{"compound": "orthorhombic ordered ScGa0.5Al0.5", "space_group": "Cmmm", "system": "biaxial ε_∥ = +1.6%, (100) plane", "method": "PET-OMAD-S (machine-learned potential)", "mean atomic volume [Å³/atom]": 19}
{"compound": "2H-tungsten diselenide", "system": "biaxial ε_∥ = -2%, (0001) plane", "method": "GFN1-xTB (tight binding)", "strain energy [meV/atom]": 9.906, "mean in-plane stress σ_∥ (positive = tensile) [GPa]": -4.372}
{"compound": "FeCo2Ni", "space_group": "P4/mmm", "method": "PET-OMat-S (machine-learned potential)", "K_0 [GPa]": 174}
{"compound": "monoclinic copper indium diselenide (CuInSe2)", "space_group": "C2/m", "method": "PET-MAD-S 1.6 (machine-learned potential)", "remark": "doubtful", "mean atomic volume [Å³/atom]": 20, "measured": "CuInSe2 (I-42d): volume = 24.24 Å³/atom (diffraction)"}
{"compound": "rhombohedral MgFeO2 (magnesium iron oxide)", "space_group": "R-3m", "method": "PBEsol", "a-axis length [Å]": 2.955, "length of lattice vector c [Å]": 15.02, "crystallographic density D_x [g/cc]": 4.920, "mean nearest-neighbour distance [Å]": 2.098, "shortest Mg nearest-neighbour distance [Å]": 2.079, "maximum first-shell bond length around magnesium [Å]": 2.079}
{"compound": "orthorhombic hafnium monosilicide (HfSi)", "space_group": "Cmmm", "system": "using the TiSi cell parameters", "method": "PBEsol", "mean density of states in a window of roughly ±0.2 eV centred on E_F [states/eV per atom]": 0.326, "average band velocity magnitude at E_F [10⁵ m/s]": 6.891}
{"compound": "monoclinic ZrHf2GeSi2N8", "space_group": "C2", "system": "+2% uniaxial strain parallel to [010]", "method": "PBEsol", "strain energy [meV/atom]": 2.528, "σ (uniaxial, tension positive) [GPa]": 3.490}
{"compound": "rhombohedral Mg5ZnSe6 (magnesium zinc selenide)", "space_group": "R3", "method": "LDA", "mean atomic volume [Å³/atom]": 25}
{"compound": "rock-salt lead(II) telluride", "space_group": "Fm-3m", "method": "PBE", "crystallographic density D_x [g/cc]": 7.846, "mean nearest-neighbour distance [Å]": 3.284, "a-axis length [Å]": 6.569, "average nearest-neighbor distance at the 6-coordinate Te site [Å]": 3.284, "measured": "density = 8.219 g/cm³ (NaCl-type), a = 6.46 Å (cubic, 298 K)"}
{"compound": "tetragonal zirconium oxide", "method": "B3LYP", "theoretical smallest valence-to-conduction band gap at the same k-point [eV]": 6.055, "measured": "ZrO2 (tetragonal, P42/nmc): smallest direct gap = 5.87 eV (film, nanostructure, 5 nm layers in Al2O3 nanolaminate, Al2O3 absorption subtracted, optical transmission and reflection)"}
{"compound": "orthorhombic PbSi2C3", "space_group": "Imm2", "system": "+2.4% uniaxial strain parallel to [010]", "method": "PBE", "mean atomic volume [Å³/atom]": 13}
{"compound": "orthorhombic Fe2Co2MnO8 (iron cobalt manganese oxide)", "space_group": "C222_1", "method": "PBE+U", "largest single-site spin moment (m_max) [μ_B]": 4.310}
{"compound": "trigonal MoSi2C3", "space_group": "P3m1", "method": "PET-MAD-S 1.6 (machine-learned potential)", "remark": "without LO-TO splitting", "highest-frequency Γ mode without LO–TO splitting [1/cm]": 804}
{"compound": "Co4Ge7Si", "space_group": "C2", "method": "PET-OMat-S (machine-learned potential)", "shear modulus (VRH average) [GPa]": 59.51, "Young's modulus (Voigt–Reuss–Hill average) [GPa]": 154.9, "Poisson's ratio from the Hill-averaged bulk and shear moduli": 0.301, "polycrystalline P-wave velocity [km/s]": 5.306, "isotropic aggregate V_S [km/s]": 2.830, "Debye characteristic temperature from elastic data [K]": 387.1}
{"compound": "Ga5AlN6", "space_group": "Cm", "system": "-1.2% uniaxial strain along [010]", "method": "GFN1-xTB (tight binding)", "mean atomic volume [Å³/atom]": 13}
{"compound": "monoclinic PtPd2NiSi4 (platinum palladium nickel silicide)", "space_group": "Pm", "method": "PBE", "mean density of states in a window of roughly ±0.2 eV centred on E_F [states/eV per atom]": 0.282}